Simulation summary

| Compound | Symmetry | System | Theory | V/N [A^3/atom] | expt. |
|---|---|---|---|---|---|
| Sr2CaPbTe4 | P2/m, No. 10 | uniaxially strained by +0.5% along [001] | DFT (r2SCAN) | 36 | - |
| BeZn2O3 | Imm2 | - | MACE-MPA-0+D3(BJ) (machine-learned potential) | 10 | - |
| WMo | P42/mmc, No. 131 | - | PET-OMat-S (machine-learned potential) | 16 | - |
| polar orthorhombic zirconia | - | under biaxial strain of -1% in the (010) plane | DFT-PBEsol | 11 | unstrained ZrO2 (Pca21): volume = 11.28 Å³/atom (diffraction) |